Simulation summary

Q: What does r2SCANh give for Lu4Hf3O12 (space group P-1)?
A: The calculated band gap is 6.0 eV.

Q: What does DD-RSH-CAM give for KBe2H5 (space group C2)?
A: The calculated excess of the least direct gap over the band gap by DD-RSH-CAM is 0.85 eV.

Task: estimate the GLLB-SC result for NbFeSb (space group F-43m).
Answer: calculated excess of the least direct gap over the band gap in GLLB-SC 0.73 eV

Task: estimate the DFT-r2SCAN result for BaPtS (space group P63/mmc).
Answer: magnetic moment 0.0 μB per atom

Task: estimate the a test of r2SCAN+rVV10's magnetic order (no splitting calculated) result for InCrBr3 (space group C2/c).
Answer: mean altermagnetic splitting in HSE06 0.000 eV

Task: estimate the DFT-PBE result for Y2Fe (space group I4/mcm).
Answer: magnetic moment 0.0 μB per atom

Q: What does DFT-PBE give for Li2BaZnSbAs (space group C2/m)?
A: The density is 4.72 g/cm³, the energy above competing phases is 11 meV/atom and the cohesive energy is 2.71 eV/atom.

Task: estimate the DFT-r2SCAN result for NaYHg2O4 (space group R-3m).
Answer: volume 17 Å³ per atom

Task: estimate the r2SCANh result for Li2BaSnS4 (space group I-42m).
Answer: calculated least direct gap 3.60 eV, density 3.46 g/cm³ and energy above competing phases -38 meV/atom
In experiments on it, the band gap is 3.07 eV (powder) and the density is 3.52 g/cm³ (tetragonal, calculated from X-ray cell).

Task: estimate the r2SCAN+rVV10 result for Ag2GeTe3 (space group Cc).
Answer: density 6.09 g/cm³, energy above competing phases 4 meV/atom and cohesive energy 3.04 eV/atom

Task: estimate the DFT-r2SCAN result for Zr2BeC2 (space group P6_3/mmc).
Answer: volume 12 Å³ per atom

Q: What does DFT-PBE give for Cd2MnTiO6 (space group R3)?
A: The formation energy is -1.8 eV per atom.

Task: estimate the r2SCAN+rVV10 result for K3Nb3Si2O13 (space group P31c).
Answer: volume 13 Å³ per atom
When K3Nb3Si2O13 (P-62m) is measured, the volume is 13.53 Å³/atom (diffraction).

Q: What does DFT-r2SCAN give for Ir2Pt5B (space group P-6m2)?
A: The formation energy is -0.1 eV per atom.

Q: What does a study of an altermagnet's splitting in HSE06 (with r2SCAN's k-mesh correction) give for CuFe2Ge2N5 (space group C2) (remark: from a coarse k-mesh)?
A: The mean altermagnetic splitting in HSE06 is 0.047 eV.

Task: estimate the r2SCAN+rVV10 result for RbNdS2 (space group R-3m) (remark: 4f moments left out).
Answer: magnetic moment 0.0 μB per atom

Q: What does DFT-HSE06 give for CdGa2GeAs4 (space group I-42m)?
A: The calculated band gap is 0.9 eV.

Task: estimate the r2SCAN+rVV10 result for Na2AuAs (space group Cmcm).
Answer: magnetic moment 0.0 μB per atom

Task: estimate the r2SCANh result for Li4Cu2Se3 (space group C2/m).
Answer: calculated band gap 2.4 eV

Q: What does r2SCAN+rVV10 give for CsPd2F5 (space group Imma)?
A: The volume is 17 Å³ per atom.
When CsPd2F5 (Imma) is measured, the volume is 17.03 Å³/atom (diffraction).

Task: estimate the r2SCAN+U result for Tl6Ni5O2(PO4)4 (space group P-1).
Answer: formation energy -1.7 eV per atom

Task: estimate the derived from G₀W₀@HSE06 result for K2VAsO5 (space group Pm) (start: HSE06).
Answer: widening of HSE06's gap by G0W0 1.57 eV

Task: estimate the r2SCAN+U result for Ga2VO4(PO4) (space group C2).
Answer: magnetic moment 0.0 μB per atom

Task: estimate the DFT-PBE result for NaMnAs (space group P4/nmm).
Answer: calculated band gap 0.4 eV